rhombohedral AlB$_4$P$_3$As$_2$ in R3m, antimony-on-arsenic substitution (4-fold site), 1 in every 14 substituted by TASK → calculated widest gap in the density of states around E$_F$ 0.749 eV, calculated energy gap between occupied and unoccupied states 0.749 eV
monoclinic ZrO$_2$ in C2/m by HISS+SOC → calculated energy band gap 6.60 eV; vs experimental value: ZrO2 (phase not stated): band gap 5.83 eV
HfCrAs in P-62m by r²SCAN → calculated energy band gap 0.00 eV
SrNb2O6 in C2/m, Cl substituting for O (site 1 of 3), 1 in 18 by rSCAN → calculated widest gap in the density of states around E$_F$ 3.419 eV, calculated energy gap between occupied and unoccupied states 0.609 eV; vs experimental value: undoped SrNb2O6 (P21/c): band gap 4.18 eV (powder, UV-vis diffuse reflectance absorption edge)
cubic Fe$_{12}$PdPt$_3$ in Im$\bar{3}$m by PBEsol+DMFT → largest long-lived d-shell local moment in the paramagnetic state 1.991 μB, max. d-shell μ$_{inst}$ 2.494 μB, quasiparticle mass renormalization 4.614
tetragonal Y$_4$Au$_5$In in P4/mmm by HSE06 → average DOS within approximately ±0.2 eV of the Fermi level 0.484 states/eV per atom
WAl3 in Pmm2, neutral W vacancy, 32-atom cell, W-rich by GGA-PBEsol → defect formation energy 1.34 eV
In4P2AsSb in Cm, S substituting for As (site 2 of 2), 1 in 4 by HSE06 → substitution energy E$_{sub}$ 0.23 eV
tetragonal ordered Sr$_{0.5}$Ca$_{0.5}$ZnCl$_4$ in I$\bar{4}$ by GGA-PBEsol → formation enthalpy -1.82 eV atom⁻¹
TiNbSn4 in I4/mcm, neutral Nb-on-Sn antisite, 24-atom cell by r²SCAN → mean radial shift ⟨Δr⟩ of the defect's first neighbours (negative if inward) -0.043 Å, largest displacement magnitude among host-lattice atoms 0.470 Å
trigonal BaSbAsO$_6$ (11$\bar{2}$0) in P312, 10.3 Å thin film by GGA-PBEsol → ionization potential 7.01 eV
Sc6Cu2O in P21/c, neutral H interstitial, 36-atom cell by r²SCAN → largest displacement magnitude among host-lattice atoms 0.047 Å
tetragonal ordered W$_{0.1}$Mo$_{0.9}$ in P4/mmm, tantalum-on-tungsten substitution, 1 in every 4 substituted by HSE06 → substitution energy E$_{sub}$ -0.66 eV
ScBi3S6 in P21/m, (010) surface, 7.7 Å film by HSE06 (remark: doubtful: it includes the strain energy of another functional's geometry) → γ$_{surf}$ 0.27 J/m^2
ferroelectric orthorhombic HfO$_2$, hydrogen-on-oxygen substitution (4-fold site), 12.5% H doping by r2SCAN+rVV10 → total spin moment per cell 1 μB, maximum local spin moment 0.197 μB
orthorhombic Ga$_6$N$_3$P$_2$As in C222, silicon-on-phosphorus substitution, 1 in every 4 substituted by AM05 (remark: doubtful) → total spin moment per cell 0.111 μB, maximum local spin moment 0.015 μB
Ga4AlP4Sb in Cm, Si substituting for Ga (site 4 of 4), 1 in 12 by r²SCAN → unit-cell parameter a 13.03 Å, lattice constant b 3.972 Å, cell parameter along the c axis 9.637 Å, average bond length at the dopant site (4 nearest neighbors) 2.303 Å, per-atom volume change ΔV/V$_0$ -0.803 %
trigonal Ga$_3$Al$_3$P$_5$Sb in P3m1, zinc-on-aluminum substitution (site 1 of 3), 1 in every 9 substituted by r²SCAN → unit-cell parameter a 3.907 Å, cell parameter along the c axis 19.60 Å, average bond length at the dopant site (4 nearest neighbors) 2.439 Å, per-atom volume change ΔV/V$_0$ -0.565 %
RhCoCu2Al6 in P3m1, (11-20) surface, 6.1 Å thin film by vdW-DF (remark: doubtful: it includes the strain energy of another functional's geometry) → γ$_{surf}$ 1.40 J/m^2
cubic MgHfNiZn (110) in F$\bar{4}$3m, 6.7 Å thin film by r²SCAN → mean distance to the closest neighbouring atom 2.612 Å, distance between the top and bottom atomic planes of the slab 4.900 Å, min. internuclear distance 2.476 Å
monoclinic ordered Hf$_{2.5}$Zr$_{0.5}$Fe in Cm by SevenNet-0 (machine-learned potential) → shear sound speed (polycrystalline) 1.008 km s⁻¹, Θ$_D$ (elastic) 126.8 K
trigonal La$_2$Pt$_3$PdSn$_2$ in P3m1 by GGA-PBEsol → formation enthalpy -0.92 eV atom⁻¹
monoclinic Cu$_2$Sb$_2$S$_5$ in C2/m by rVV10 → bulk modulus B 37 GPa
Y3AlN in Cmcm by r²SCAN → formation enthalpy -0.97 eV atom⁻¹
Bi5SbTe4S5 in Cm by r2SCAN+D3(BJ) → effective mass of electrons 0.19 m_0
rhombohedral Mn$_3$GaC in R$\bar{3}$m, mercury-on-gallium substitution, 1 in every 7 substituted by r2SCAN+rVV10 → average DOS within approximately ±0.4 eV of the Fermi level 0.458 states/eV per atom, spin polarization near the Fermi level -30.16 %, total spin moment per cell 68.56 μB, maximum local spin moment 3.179 μB
BaAg in Pnma, (010) surface, 7.3 Å film by r²SCAN → γ$_{surf}$ 0.49 J/m^2
orthorhombic RuB$_2$, aluminum-on-boron substitution, 1 in every 16 substituted by r²SCAN → average DOS within approximately ±0.4 eV of the Fermi level 0.248 states/eV per atom
tetragonal Co$_8$Cu (001) in I4/mmm, 5.2 Å thin film by HSE06 → calculated energy band gap 0.00 eV
orthorhombic Mg$_4$Cd$_2$Y$_3$Ag$_3$ in Imm2 by r²SCAN → bulk modulus B 60 GPa
orthorhombic SrMgGa in Pnma by LDA → calculated energy band gap 0.00 eV
hexagonal BaAg$_4$Zn in P$\bar{6}$m2 by r2SCAN+SOC → cell volume per atom 22.2 A^3/atom